First-principles data

Al6P2As3Sb (#8), -0.8% uniaxial strain along [001] by GFN1-xTB (tight binding) → atomic volume 21.9 Å³ per atom
CdSnCl6, ultrathin sheet by LDA → E_vac − E_CBM 5.34 eV
ZrTiSi4 (#12), +0.5% biaxial strain in the (010) plane by PET-MAD-S 1.6 (machine-learned potential) → atomic volume 15.6 Å³ per atom
BaSrScTaO6 (P42/mmc) by PBEsol → density 6.785 g cm⁻³, nearest-neighbor distance averaged over all atoms 2.166 Å, lattice parameter a 5.743 Å, c 8.116 Å
SnGe (#119), +2% uniaxial strain along [110] by PBEsol → mean ε_trans -0.458 %
AlC (#194) by vdW-DF2 (remark: without LO-TO splitting) → maximum zone-center phonon frequency (no LO-TO splitting) 635 1/cm
VTa2NbN4 (P3m1), on the lattice of ZrTa2NbN4 by PBE → N(E) within ~0.2 eV of E_F 0.397 states/eV per atom, spin polarization ratio near the Fermi energy 10.56 %, largest local magnetic moment (spin contribution) 0.202 Bohr magnetons
SrHfO3 (#63) by PBEsol → lattice parameter a 8.093 Å, lattice parameter b 8.194 Å, c 8.149 Å, density 7.721 g cm⁻³, nearest-neighbor distance averaged over all atoms 2.174 Å, smallest separation between any hafnium atom and another atom 2.071 Å [experiment: SrHfO3 (perovskite): density = 7.74 g/cm³ (from unit-cell volume)]
ZnGePSb (#24) by HSE06 (remark: doubtful: the step to a band edge, which was taken from another method's bands, may not hold here) → calculated band gap 0.73 eV
B2 HfRu (Pm-3m) by r2SCAN+rVV10 → atomic volume 16.7 Å³ per atom [experiment: volume = 16.77 Å³/atom (diffraction)]
MoVP2I2 (#187), at 0.5 GPa by PBEsol (remark: doubtful) → net magnetic moment μ 0.37 μB/atom
SnGe3SSe3 (#6), +3% uniaxial strain along [001] by rev-vdW-DF2 → longest Se–X distance (X = first-shell neighbor) 2.843 Å, mean ε_trans -0.449 %
HgMnSSe (#8), +4.5% biaxial strain in the (001) plane by PBEsol → lattice parameter a 7.304 Å, lattice parameter b 4.316 Å, c 6.471 Å, density 5.968 g cm⁻³, nearest-neighbor distance averaged over all atoms 2.454 Å, minimum first-shell distance around Mn 2.355 Å
WS2, ultrathin sheet, +2% biaxial strain in its plane by PBE → E_vac − E_CBM 4.24 eV
TaNb3O8 (#12) by MACE-MPA-0 (machine-learned potential) → atomic volume 12.2 Å³ per atom
cinnabar-type HgSe (#152) by HSE06@PBE → calculated band gap 1.02 eV [experiment: HgSe (F-43m): band gap = 0.0 eV (zero-gap material)]